DFT results

## orthorhombic KCuHfS$_3$ (potassium copper hafnium sulfide) [Cmcm, no. 63]
r2SCAN results
V/N: 21.3 Å³ per atom

## triclinic K$_2$ZnCr$_4$O$_{14}$·2H$_2$O [P$\bar{1}$, no. 2]
r2SCAN+rVV10 results
V/N: 13.0 Å³ per atom
experiment: volume 13.58 Å³/atom (diffraction)

## tetragonal intermetallic Fe$_2$Ni$_5$Al [I4/mmm, no. 139]
r2SCAN results
V/N: 11.1 Å³ per atom

## monoclinic Li$_3$Sc(BO$_3$)$_2$ [P2$_1$/c, no. 14]
r2SCAN results
V/N: 9.6 Å³ per atom
experiment: volume 9.69 Å³/atom (293 K, diffraction)

## tetragonal intermetallic Zr$_8$Ru$_3$Zn [P4/mmm, no. 123]
r2SCAN results
V/N: 19.4 Å³ per atom

## tetragonal Gd$_5$Au$_2$Te (gadolinium gold telluride) [I4/mcm, no. 140]
r2SCAN results
V/N: 27.2 Å³ per atom

## orthorhombic Mn$_6$SiB$_2$ [Immm, no. 71]
r2SCAN results
V/N: 10.5 Å³ per atom

## orthorhombic P$_4$Se$_5$ [Pna2$_1$, no. 33]
r2SCAN+D4 results
V/N: 28.9 Å³ per atom
experiment: volume 26.48 Å³/atom (diffraction)

## tetragonal intermetallic La$_2$Pt [P4/mmm, no. 123]
r2SCAN results
V/N: 34.4 Å³ per atom

## monoclinic Ti$_4$Ta$_2$C$_5$ (titanium tantalum carbide) [C2, no. 5], no spin
r2SCAN results
V/N: 11.4 Å³ per atom

## orthorhombic Th$_2$BeB$_{10}$ (thorium beryllium boride) [Pbam, no. 55]
r2SCAN results
V/N: 10.0 Å³ per atom

## hexagonal LaYPt$_8$B$_2$ (lanthanum yttrium platinum boride) [P6/mmm, no. 191]
r2SCAN results
V/N: 16.4 Å³ per atom